NdGaSb2 (I-42d)
functional: HSE06
mean atomic volume: 27 Å³ per atom

BaFe2Al9 (P6/mmm)
functional: r2SCAN
average energy of a set of vacancies: 1.69 eV

InTe (P63/mmc)
functional: r2SCAN+rVV10
mean atomic volume: 36 Å³ per atom
experiment: InTe (Fm-3m): volume 29.22 Å³/atom (diffraction)

La4B6O15 (C2/c)
functional: TASK
theoretical min. direct gap minus Eg (TASK mGGA): 0.02 eV